crystal, symmetry, case, functional, result, experiment
H₂Hg₂O₃, P3̄m1, on the lattice of H2Cd2O3, BEEF-vdW, DOS near E_F (about ±0.2 eV) 0.278 states/eV per atom, -
CoZr₂, I4/mmm, -, LDA, DOS near E_F (about ±0.2 eV) 1.113 states/eV per atom; average v_F 2.988 10⁵ m/s; highest spin moment of any atom 0.000 Bohr magnetons, -
TiAlO3, R-3, -, GAM, DOS near E_F (about ±0.2 eV) 0.428 states/eV per atom; spin polarization near E_F 100 %; highest spin moment of any atom 0.888 Bohr magnetons, -
Al₃Sr₂, Fdd2, on the lattice of Ca2Al3, PBEsol, DOS near E_F (about ±0.2 eV) 0.583 states/eV per atom, -
Re2SSeTe2, R3m, -, HSE06, DOS near E_F (about ±0.2 eV) 0.380 states/eV per atom; spin polarization near E_F 92.54 %; highest spin moment of any atom 0.954 Bohr magnetons, -
CuAg₂Co, P4/mmm, -, LDA, DOS near E_F (about ±0.2 eV) 0.980 states/eV per atom; average v_F 3.023 10⁵ m/s; spin polarization near E_F -68.43 %; highest spin moment of any atom 1.692 Bohr magnetons, -
ZrV₂S₅Te, P3m1, -, SOGGA, DOS near E_F (about ±0.2 eV) 0.545 states/eV per atom; spin polarization near E_F -40.72 %; highest spin moment of any atom 0.717 Bohr magnetons, -
Ti₄GeC₂S, P6̄m2, on the lattice of Hf4GeC2S, r2SCAN, DOS near E_F (about ±0.2 eV) 0.499 states/eV per atom, -
GaHg₂Y₃, P4/mmm, -, LDA, DOS near E_F (about ±0.2 eV) 0.960 states/eV per atom, -
Al₃CuNiIr, P4mm, -, HSE06, DOS near E_F (about ±0.2 eV) 0.138 states/eV per atom; G_H 101.3 GPa; Hill-averaged Young's modulus 254.9 GPa; elastic stiffness c11 290.1 GPa; elastic stiffness c12 127.7 GPa; elastic stiffness c13 127.1 GPa, -
VCo2Zn, P4/mmm, +1.5% shear strain between [110] and [001], OFR2, DOS near E_F (about ±0.2 eV) 1.078 states/eV per atom; average v_F 1.773 10⁵ m/s; energy relative to the unstrained structure 0.735 meV per atom; τ_shear 1.395 GPa, -
FeAl, Imma, "+3% biaxial strain in the (001) plane, other dimensions held", WC, DOS near E_F (about ±0.2 eV) 0.753 states/eV per atom; average v_F 3.104 10⁵ m/s; spin polarization near E_F -48.85 %; highest spin moment of any atom 2.078 Bohr magnetons, unstrained FeAl (Pm-3m): ordered moment = 0 μB (for Fe)